{"compound": "intermetallic CaNi₂Al", "space_group": "P4/mmm, tetragonal", "method": "SevenNet-l3i5 (machine-learned potential)", "volume [Å³ per atom]": 15.4}
{"compound": "intermetallic TaPt", "space_group": "Pm3̄m, cubic", "method": "LDA", "volume [Å³ per atom]": 16.2}
{"compound": "chromium silver zinc sulfide Cr₄AgZnS₈", "space_group": "F4̄3m, cubic", "method": "HSE06", "volume [Å³ per atom]": 18.4}
{"compound": "zirconium tantalum molybdenum carbide ZrTa₂Mo₂C₅", "space_group": "C2/m, monoclinic", "system": "(100) plane strained biaxially by +2%", "method": "PET-OMat-S (machine-learned potential)", "volume [Å³ per atom]": 11.6}
{"compound": "intermetallic CaLaIrPt", "space_group": "Amm2, orthorhombic", "method": "vdW-DF-cx", "volume [Å³ per atom]": 22.7}
{"compound": "Ga3Al2P4Sb", "space_group": "R3m", "system": "-2.25% biaxial strain in the (11-20) plane", "method": "r2SCAN", "volume [Å³ per atom]": 21.2}
{"compound": "N-Nb2O5", "space_group": "C2/m", "system": "-1% biaxial strain in the (001) plane", "observed": "unstrained Nb2O5 (C2/c): volume 11.91 Å³/atom (diffraction)", "method": "HSE06", "volume [Å³ per atom]": 13.8}
{"compound": "barium niobium tin oxide Ba₃Nb₂SnO₉", "space_group": "P3̄m1, trigonal", "system": "(101̄0) plane strained biaxially by +1%", "method": "PBEsol", "volume [Å³ per atom]": 13.9}
{"compound": "C₄H₂N₂O₄", "space_group": "P2₁/c, monoclinic", "system": "pressure: 6 GPa", "observed": "C4H2N2O4 (P21/c) at ambient pressure: volume 10.12 Å³/atom (293 K, diffraction)", "method": "r2SCAN+D3(BJ)-ATM", "volume [Å³ per atom]": 8.3}
{"compound": "CGe₂Si₂", "space_group": "Imm2, orthorhombic", "system": "(100) plane strained biaxially by -2.4%", "method": "PBEsol", "volume [Å³ per atom]": 16.4}
{"compound": "intermetallic MoMnFeZn", "space_group": "F4̄3m, cubic", "method": "PBEsol", "volume [Å³ per atom]": 12.1}
{"compound": "ruthenium iridium oxide RuIrO₄", "space_group": "Pmn2₁, orthorhombic", "system": "(001) plane strained biaxially by -1.2%", "method": "r2SCAN", "volume [Å³ per atom]": 10.5}
{"compound": "zirconium tungsten rhenium sulfide Zr₂WReS₈", "space_group": "Pmm2, orthorhombic", "method": "r2SCAN+rVV10", "volume [Å³ per atom]": 20.0}
{"compound": "CdZn4S2Se3", "space_group": "Imm2", "system": "-3% biaxial strain in the (100) plane", "method": "PBEsol+D3(BJ)", "volume [Å³ per atom]": 20.8}
{"compound": "TaCo2Al5", "space_group": "I4/mmm", "method": "MACE-MPA-0 (machine-learned potential)", "volume [Å³ per atom]": 13.8}
{"compound": "CaAuBi", "space_group": "P63mc", "observed": "CaAuBi (F-43m): volume 26.80 Å³/atom (diffraction)", "method": "r2SCAN", "volume [Å³ per atom]": 26.3}
{"compound": "B2 FeRh", "space_group": "Pm3̄m, cubic", "observed": "volume 13.41 Å³/atom (diffraction)", "method": "MACE-MPA-0 (machine-learned potential)", "volume [Å³ per atom]": 13.7}
{"compound": "barium copper silver antimonide Ba₂CuAgSb₂", "space_group": "P6̄m2, hexagonal", "system": "uniaxially strained by +2% along [112̄0]", "method": "PET-MAD-S 1.6 (machine-learned potential)", "volume [Å³ per atom]": 30.9}
{"compound": "Bi₄SiTe₇", "space_group": "P3̄m1, trigonal", "system": "(0001) plane strained biaxially by +1.5%", "method": "rev-vdW-DF2", "volume [Å³ per atom]": 33.4}
{"compound": "intermetallic MgZrCo₂", "space_group": "Fm3̄m, cubic", "method": "PBEsol", "volume [Å³ per atom]": 14.1}
{"compound": "CCl₂F₂", "space_group": "Fdd2, orthorhombic", "method": "PET-MAD-S 1.6+D3(BJ) (machine-learned potential)", "volume [Å³ per atom]": 19.6}
{"compound": "intermetallic NiPt₅", "space_group": "P4/mmm, tetragonal", "method": "LDA", "remark": "doubtful", "volume [Å³ per atom]": 14.0}
{"compound": "CsK2Cr3Te6", "space_group": "C2/m", "system": "no spin", "method": "PBEsol", "volume [Å³ per atom]": 25.9}
{"compound": "cesium lithium scandium chloride Cs₂LiScCl₆", "space_group": "Fm3̄m, cubic", "observed": "Cs2LiScCl6 (R-3m): volume 27.66 Å³/atom (diffraction)", "method": "TPSS", "volume [Å³ per atom]": 27.8}
{"compound": "CHfN₃V₃", "space_group": "P4/mmm, tetragonal", "method": "PBEsol", "volume [Å³ per atom]": 9.5}
{"compound": "cesium platinum fluoride CsPtF₆", "space_group": "R3̄m, rhombohedral", "method": "r2SCAN", "volume [Å³ per atom]": 18.1}
{"compound": "Mg2Cu2Ga3", "space_group": "C2/m", "method": "SevenNet-l3i5 (machine-learned potential)", "volume [Å³ per atom]": 16.6}
{"compound": "intermetallic Ti₄IrNi₃", "space_group": "R3̄m, rhombohedral", "method": "r2SCAN+rVV10", "volume [Å³ per atom]": 13.6}
{"compound": "zirconium titanium tungsten nitride Zr₂TiWN₄", "space_group": "C2/m, monoclinic", "method": "r2SCAN", "volume [Å³ per atom]": 10.9}
{"compound": "intermetallic HfNb₄", "space_group": "C2/m, monoclinic", "method": "r2SCAN", "volume [Å³ per atom]": 18.8}
{"compound": "tin selenide Sn₂Se", "space_group": "P6₃/mmc, hexagonal", "method": "PET-MAD-S 1.6 (machine-learned potential)", "volume [Å³ per atom]": 26.7}
{"compound": "B₂S₄Sr", "space_group": "R3̄, rhombohedral", "observed": "volume 21.93 Å³/atom (diffraction)", "method": "PBEsol", "volume [Å³ per atom]": 21.7}